First-principles data

CdSn5O6, free-standing 2D crystal, on the lattice of MgSn5O6; PBE0@PBE (remark: doubtful); E_vac − E_CBM 2.9 eV
cubic magnesium stannide, at 8 GPa; WC; atomic volume 23 Å^3/atom; vs experiment: Mg2Sn (Fm-3m) at ambient pressure: volume 25.80 Å³/atom (diffraction)
Ag2PdSn [Pm], -1% uniaxial strain along [001]; DFT (PBE); atomic volume 18 Å^3/atom
orthorhombic Pb3CdSeTe3 [#38]; PET-MAD-S 1.6 (machine-learned potential); lowest zone-centre optic mode frequency (negative when imaginary) 27.70 1/cm
orthorhombic Cu3AsS4, -1% biaxial strain in the (001) plane; DFT (PBE); unit-cell parameter a 7.409 Å; b 6.431 Å; cell length c 6.237 Å; density 4.401 g/cc; mean nearest-neighbour distance 2.282 Å; minimum first-shell distance around Cu 2.283 Å; vs experiment: Cu3AsS4 (Pmn21): a = 7.399, b = 6.428, c = 6.145 Å (diffraction, on the paper's own axes); unstrained Cu3AsS4 (enargite, Pmn21): density 4.4 g/cm³ (specific gravity)
KSe3Cl [R3m]; MACE-MPA-0 (machine-learned potential) (remark: without LO-TO splitting); highest optical phonon frequency at Γ 295 1/cm
monoclinic ordered Ge0.5Si2.5N4 [#6], +2% uniaxial strain along [100]; DFT (PBE); CBM effective mass 0.46 m0
cubic barium titanate, +2.4% biaxial strain in the (001) plane; DFT (PBEsol); atomic volume 13 Å^3/atom; vs experiment: unstrained BaTiO3 (Pm-3m): volume 13.61 Å³/atom (diffraction)
orthorhombic Na2KS3 [#38]; DFT (PBE); atomic volume 26 Å^3/atom
triclinic In3Al3P3Sb2As [#1]; PBE+D4; density of states within about 0.4 eV of the Fermi energy 0.033 states/eV per atom
monoclinic BaLa2HfO6 [#14]; MACE-MPA-0 (machine-learned potential); modulus of rigidity (Hill average) 49.27 GPa; Young's modulus (Voigt–Reuss–Hill average) 127.6 GPa; Hill-averaged Poisson ratio 0.295; polycrystalline longitudinal elastic wave velocity vl 4.994 km s⁻¹; speed of sound (shear waves, polycrystal) 2.692 km s⁻¹; elastic Debye temperature θD 349.0 K
aluminum nitride (AlN), -0.5% biaxial strain in the (0001) plane; DFT-LDA (remark: without LO-TO splitting); highest optical phonon frequency at Γ 737 1/cm; vs experiment: AlN (F-43m): highest zone-centre phonon 646 cm⁻¹ (film, infrared spectroscopic ellipsometry)
tetragonal ordered Ga0.4Al0.6As [#119], at 6 GPa; r2SCAN meta-GGA; direction-averaged hole mass mh (harmonic mean) 0.236 m0
hexagonal ordered GaTe0.5Se0.5 [#186], -1.5% biaxial strain in the (0001) plane; r2SCAN+rVV10 (remark: without LO-TO splitting); highest optical phonon frequency at Γ 301 1/cm
CdCo2B2O7 [R3c]; PBE+U; atomic volume 14 Å^3/atom
cubic Ti4PdPt3Sn4 [#215]; PET-MAD-S 1.6 (machine-learned potential); polycrystalline longitudinal elastic wave velocity vl 4.661 km s⁻¹; speed of sound (shear waves, polycrystal) 2.421 km s⁻¹; elastic Debye temperature θD 298.5 K
rhombohedral ordered AlP0.5As0.5 [#160], +1.2% biaxial strain in the (0001) plane; PET-MAD-S 1.6 (machine-learned potential); strain energy 3.079 meV per atom; average in-plane stress (tensile positive) 1.894 GPa
WCr7N8 [P3m1]; DFT (PBEsol); calculated energy gap 0.0 eV
TeMoO6 [P4/mbm], at 20 GPa; r2SCAN meta-GGA; atomic volume 12 Å^3/atom
rock-salt scandium antimonide; DFT (PBEsol); total DOS at the Fermi energy 0.176 states/eV per atom; mean Fermi velocity ⟨vF⟩ 6.872 10⁵ m/s; modulus of rigidity (Hill average) 37.90 GPa; Young's modulus (Voigt–Reuss–Hill average) 96.83 GPa; elastic tensor component C11 170.6 GPa; elastic tensor component C12 23.44 GPa
monoclinic ZrTi5N6 [#12]; DFT (PBE); K0 268 GPa
trigonal AlBN2 [#156], +2% biaxial strain in the (0001) plane, other dimensions held; DFT (PBEsol) (remark: doubtful); CBM effective mass 0.50 m0
orthorhombic PtNiSi2 [#31], +3% uniaxial strain along [010], other dimensions held; vdW-DF-cx; density of states within about 0.2 eV of the Fermi energy 0.293 states/eV per atom; strain energy 9.841 meV per atom; uniaxial tensile stress (negative in compression) 7.257 GPa
orthorhombic TiSiS2 [#25]; TPSS; calculated energy gap 0.0 eV